We ran HSE06@PBE on Sn2CaPbO6 in I-42m and found that its computed band gap is 2.86 eV.

We ran rev-vdW-DF2 on ScBN2 in Cm (remark: doubtful) and found that its hole mass (harmonic mean over directions) is 0.917 m_e.

When seifertite (SiO2) in Pbcn is calculated with DFT (PBEsol) (remark: without LO-TO splitting), the top optical phonon is 903 cm⁻¹. When SiO2 (P42/mnm) is measured, the highest zone-centre phonon is 966.2 cm⁻¹ (Raman).

We ran DFT (PBEsol) on SnSiO4 in Cmmm (+1% biaxial strain in the (010) plane, other dimensions held) (remark: without LO-TO splitting) and found that its top optical phonon is 804 cm⁻¹.

When Zr2LaKO6 in P4/mmm is calculated with DFT (PBE), the lowest optical phonon at the zone centre (negative if imaginary) is -86.31 cm⁻¹.

When Ta2AlC3 in Cmcm (cell parameters taken from HfTa2C3) is calculated with DFT (PBE), the density of states within about 0.4 eV of the Fermi level is 0.206 states/eV per atom.

When HfTiSr2O6 in P4/mmm is calculated with DFT (PBEsol), the energy of formation is -3.34 eV per atom.

We ran MACE-MPA-0 (machine-learned potential) on Pd2GeSi in Pmc21 (+2% strain applied along the [001] axis) and found that its energy relative to the unstrained cell is 2.509 meV/atom and its uniaxial stress, positive in tension is 2.541 GPa.

We ran GFN1-xTB (tight binding) on AgCuCl2 in R-3m and found that its volume is 18.9 Å³ per atom.

We ran AM05 on GaCu3Ni3Li in Amm2 and found that its computed band gap is 0.00 eV.

We ran DFT (PBEsol) on GaIn5P6 in P-4m2 (+2% strain along [001], no Poisson relaxation) and found that its mean distance to the nearest neighbour is 2.518 Å, its shortest distance from Ga to its first shell of neighbours is 2.424 Å and its longest distance from Ga to its first shell of neighbours is 2.424 Å.

We ran DFT-LDA on PdMnTe2 in P-3m1 (-1.5% strain along [0001], no Poisson relaxation) and found that its net moment is 0.86 μB per atom.

We ran PET-OMat-S (machine-learned potential) on AgCrS2 in R3m (remark: without LO-TO splitting) and found that its top optical phonon is 365 cm⁻¹.

When BC2N in P2221 (-2.4% biaxial strain in the (010) plane, other dimensions held) is calculated with PET-MAD-S 1.6 (machine-learned potential), the energy relative to the unstrained cell is 21.10 meV/atom and the mean in-plane stress, positive in tension is -25.38 GPa.

We ran DFT-LDA on SnS2 in I-42d and found that its energy relative to the octahedral (1T) structure is 133.9 meV/atom.

When Pb3ZrO5 in I4/mcm is calculated with DFT (PBEsol), the lattice constant a is 6.929 Å, the lattice constant c is 12.01 Å, the density is 9.136 g/cm³, the mean distance to the nearest neighbour is 2.194 Å, the shortest distance from Zr to its first shell of neighbours is 1.951 Å and the longest distance from Zr to its first shell of neighbours is 1.951 Å.

We ran GFN1-xTB (tight binding) on AlGa3O6 in Cm and found that its volume is 11.1 Å³ per atom.

We ran PET-MAD-S 1.6+D3(BJ) (machine-learned potential) on titanium(IV) oxide in P42/nmc (cell parameters taken from HfO2) and found that its lowest optical phonon at the zone centre (negative if imaginary) is -146.3 cm⁻¹.

When ScCu2InO4 in P-3m1 (-1% biaxial strain in the (0001) plane) is calculated with GW (G0W0 from PBE), the computed smallest direct gap is 2.279 eV.

We ran DFT (PBEsol) on AlNiCu2 in F-43m (at p = 10 GPa) and found that its density of states within about 0.2 eV of the Fermi level is 0.377 states/eV per atom and its mean Fermi velocity is 8.454 10⁵ m/s.

When diantimony tritelluride in R-3m (-2% isotropic strain within the (0001) plane) is calculated with PET-MAD-S 1.6+D3(BJ) (machine-learned potential) (remark: without LO-TO splitting), the top optical phonon is 187 cm⁻¹. As measured, unstrained Sb2Te3 (rhombohedral, R-3m) has a highest zone-centre phonon of 165 cm⁻¹ (Raman spectroscopy).

We ran vdW-DF-C09 on CoFeO2 in P3m1 and found that its net moment is 1.68 μB per atom.

We ran DFT-LDA on a 2D slab of moly disulfide (remark: doubtful) and found that its hole mass (harmonic mean over directions) is 0.570 m_e.

When Sn3CuO4 in P4mm (at p = 3 GPa) is calculated with DFT (PBE), the net moment is 0.10 μB per atom.